With SevenNet-0 (machine-learned potential), we obtain for VCo2NiSi2 (Pmc21) a cell volume per atom of 12 A^3/atom.

With r²SCAN, we obtain for CuCdGaO3 (P3m1) a cell volume per atom of 11 A^3/atom.

Calculations on SnCdTe2 (P-6m2) (at 4 GPa) with rev-vdW-DF2 yield a cell volume per atom of 32 A^3/atom.

With GGA-PBE, we obtain for tetragonal Ga₂AlNSb₂ (I-4m2) (ε_biax = +1% in the (110) plane) a cell volume per atom of 23 A^3/atom.

Calculations on ZrTaWSi6 (P2) (-1.5% uniaxial strain along [010]) with GGA-PBEsol yield a cell volume per atom of 14 A^3/atom.

With MACE-MPA-0 (machine-learned potential), we obtain for monoclinic TaNbV₂O₁₀ (Pm) (-2% uniaxial deformation along [010]) a cell volume per atom of 14 A^3/atom.

With GGA-PBEsol, we obtain for hexagonal CuIn₂SnO₆ (P-6m2) (P = 5 GPa) a cell volume per atom of 12 A^3/atom.

With PET-MAD-S 1.6 (machine-learned potential), we obtain for monoclinic Ta₂Nb₄AsP₅ (Cm) (+1% uniaxial deformation along [001]) a cell volume per atom of 16 A^3/atom.

With r²SCAN, we obtain for monoclinic Al₄NPAs₂ (Cm) a cell volume per atom of 19 A^3/atom.

With GGA-PBEsol, we obtain for trigonal Cr₂WHfN₄ (P3m1) (ε_biax = -3% in the (0001) plane) (remark: doubtful) a cell volume per atom of 9 A^3/atom.

Experimentally, CuGa2 (P4/mmm) has a volume of 15.59 Å³/atom (diffraction). With GGA-PBEsol, we obtain for theta-CuGa₂ a cell volume per atom of 15 A^3/atom.

Experiment gives unstrained AlN (P63mc) a volume of 10.43 Å³/atom (diffraction). Calculations on 3C-AlN (ε_biax = -1.6% in the (110) plane) with MEAM (force field) yield a cell volume per atom of 10 A^3/atom.